Computed values

HSE06 run on HfNbCN (space group I41md) finished: lowest optical phonon at the zone centre (negative if imaginary) = 157.5 cm⁻¹
r²SCAN+D4 run on RbNaMg2As2 (space group P4mm) finished: lowest optical phonon at the zone centre (negative if imaginary) = 77.06 cm⁻¹, mean electronic relative permittivity = 6.290, long-wavelength refractive index (mean over directions) = 2.508
LDA run on CsCuSe (space group Cmcm), +1.2% uniaxial strain along [100] finished: lowest optical phonon at the zone centre (negative if imaginary) = 20.86 cm⁻¹
EAM (force field) run on AgNi5 (space group Pmmm), on the lattice of AgCu5 finished: lowest optical phonon at the zone centre (negative if imaginary) = 73.59 cm⁻¹
MACE-MPA-0 (machine-learned potential) run on HfAg5 (space group P4/mmm) finished: lowest optical phonon at the zone centre (negative if imaginary) = 53.06 cm⁻¹
GGA-PBEsol run on Cu2SnS3 (space group Cc), at 6 GPa finished: lowest optical phonon at the zone centre (negative if imaginary) = 45.30 cm⁻¹
GGA-PBEsol run on Al3NPAs (space group P3m1), at 16 GPa finished: lowest optical phonon at the zone centre (negative if imaginary) = 33.22 cm⁻¹
GGA-PBEsol run on B3 AlAs, -1% biaxial strain in the (111) plane finished: lowest optical phonon at the zone centre (negative if imaginary) = 357.6 cm⁻¹, mean electronic relative permittivity = 9.472, long-wavelength refractive index (mean over directions) = 3.078, birefringence (extraordinary less ordinary index) = 0.021; vs experiment: unstrained AlAs (F-43m): electronic permittivity 8.16, refractive index 3.2 (300 K)
HSE06+D3(BJ) run on KSnFI2 (space group P21/m), -1.5% biaxial strain in the (001) plane finished: lowest optical phonon at the zone centre (negative if imaginary) = 42.93 cm⁻¹
GGA-PBEsol run on HfZrTa2Ge2 (space group I4mm) finished: lowest optical phonon at the zone centre (negative if imaginary) = 99.54 cm⁻¹
GGA-PBEsol run on Mg2ScTaO6 (space group R3), +1.5% biaxial strain in the (0001) plane, other dimensions held finished: lowest optical phonon at the zone centre (negative if imaginary) = 183.4 cm⁻¹, mean electronic relative permittivity = 4.371, long-wavelength refractive index (mean over directions) = 2.091, birefringence (extraordinary less ordinary index) = -0.041
HSE06 run on MgCd4O5 (space group I-4), -1.5% uniaxial strain along [001] finished: lowest optical phonon at the zone centre (negative if imaginary) = 87.43 cm⁻¹
r²SCAN+rVV10 run on BN (space group Fmm2), +3.6% shear strain between [001] and [010] finished: lowest optical phonon at the zone centre (negative if imaginary) = 767.6 cm⁻¹
GGA-PBEsol run on YCu3Zn2 (space group Cmmm) finished: lowest optical phonon at the zone centre (negative if imaginary) = 89.98 cm⁻¹, electron-phonon coupling constant λ = 0.405, electrons' mean free path at 300 K = 7.174 nm
HSE06 run on NiSi (space group P213), on the lattice of NiGe finished: lowest optical phonon at the zone centre (negative if imaginary) = 80.91 cm⁻¹
HSE06 run on Hf5Co (space group P4/mmm) finished: lowest optical phonon at the zone centre (negative if imaginary) = 52.72 cm⁻¹